{"formula": "Tm6SbO12", "sg": "R-3", "xc": "DFT-r2SCAN", "average volume per atom [A^3/atom]": 12.9}
{"formula": "Ti3Au2Al", "sg": "P4/mmm", "xc": "DFT-r2SCAN", "average volume per atom [A^3/atom]": 16.7}
{"formula": "Ti2Mo4Si5", "sg": "Ibam", "xc": "DFT-r2SCAN", "average volume per atom [A^3/atom]": 14.4}
{"formula": "MgFeCrO4", "sg": "P4_122", "xc": "r2SCAN+U", "average volume per atom [A^3/atom]": 10.6}
{"formula": "Rh5GaAl2", "sg": "Pbam", "xc": "DFT-r2SCAN", "average volume per atom [A^3/atom]": 13.6}
{"formula": "Sr5Al2As6", "sg": "Pbam", "xc": "r2SCAN+rVV10", "average volume per atom [A^3/atom]": 26.9}
{"formula": "CaMgCd4", "sg": "C2/m", "xc": "DFT-r2SCAN", "average volume per atom [A^3/atom]": 23.7}
{"formula": "Nb4SiC2As", "sg": "P-6m2", "xc": "DFT-r2SCAN", "average volume per atom [A^3/atom]": 14.2}
{"formula": "C2H7BF4N4O", "sg": "P2_1/c", "experimental value": "volume 9.11 Å³/atom (120 K, diffraction)", "xc": "r2SCAN+rVV10", "average volume per atom [A^3/atom]": 8.7}
{"formula": "PbCdMn2F8", "sg": "Cmmm", "xc": "r2SCAN+U", "average volume per atom [A^3/atom]": 15.3}
{"formula": "KTl2V3F12", "sg": "R-3m", "xc": "r2SCAN+U", "average volume per atom [A^3/atom]": 15.8}
{"formula": "YNi2Zn3", "sg": "P6/mmm", "xc": "DFT-r2SCAN", "average volume per atom [A^3/atom]": 15.0}
{"formula": "La3TaPd12", "sg": "P4/mmm", "xc": "DFT-r2SCAN", "average volume per atom [A^3/atom]": 17.7}
{"formula": "Ta6NiAu", "sg": "Pm-3", "xc": "DFT-r2SCAN", "average volume per atom [A^3/atom]": 17.0}
{"formula": "Cr4ZnAlC2", "sg": "P-6m2", "xc": "DFT-r2SCAN", "average volume per atom [A^3/atom]": 11.3}
{"formula": "TiNb", "sg": "P2_1/m", "xc": "DFT-r2SCAN", "average volume per atom [A^3/atom]": 17.6}
{"formula": "Zr2AlSi2", "sg": "C2/c", "xc": "DFT-r2SCAN", "average volume per atom [A^3/atom]": 17.0}
{"formula": "HfTi2Rh", "sg": "Immm", "xc": "DFT-r2SCAN", "average volume per atom [A^3/atom]": 17.1}
{"formula": "LaNiRhSnAs", "sg": "P4/nmm", "xc": "DFT-r2SCAN", "average volume per atom [A^3/atom]": 19.3}
{"formula": "Ba4RhAs", "sg": "P2_1/c", "xc": "DFT-r2SCAN", "average volume per atom [A^3/atom]": 45.3}
{"formula": "Na6Hg3F14", "sg": "P3", "xc": "DFT-r2SCAN", "average volume per atom [A^3/atom]": 15.1}
{"formula": "YCoGa", "sg": "C2/m", "xc": "DFT-r2SCAN", "average volume per atom [A^3/atom]": 18.8}
{"formula": "Ti8VSn2", "sg": "Immm", "xc": "DFT-r2SCAN", "average volume per atom [A^3/atom]": 17.8}
{"formula": "Rb2NbCl6", "sg": "I4/mmm", "xc": "r2SCAN+rVV10", "average volume per atom [A^3/atom]": 27.4}
{"formula": "ordered Hf0.5Ti0.5Cu", "sg": "Pmmn", "xc": "DFT-r2SCAN", "average volume per atom [A^3/atom]": 15.5}
{"formula": "Cs2Cu2PuO6", "sg": "C2/m", "xc": "r2SCAN+U", "average volume per atom [A^3/atom]": 17.9}
{"formula": "BaSr2Sn6", "sg": "P6/mmm", "xc": "DFT-r2SCAN", "average volume per atom [A^3/atom]": 34.1}
{"formula": "YAu", "sg": "Cmcm", "experimental value": "YAu (Pm-3m): volume 22.54 Å³/atom (diffraction)", "xc": "DFT-r2SCAN", "average volume per atom [A^3/atom]": 23.8}
{"formula": "Sr2YRhO6", "sg": "P2_1/c", "xc": "DFT-r2SCAN", "average volume per atom [A^3/atom]": 13.6}
{"formula": "ErAgUS4", "sg": "Imma", "xc": "r2SCAN+rVV10", "average volume per atom [A^3/atom]": 24.8}
{"formula": "K2CaMgAs2", "sg": "P-4m2", "xc": "r2SCAN+rVV10", "average volume per atom [A^3/atom]": 29.4}
{"formula": "ReCl6", "sg": "R-3", "xc": "r2SCAN+rVV10", "average volume per atom [A^3/atom]": 23.7}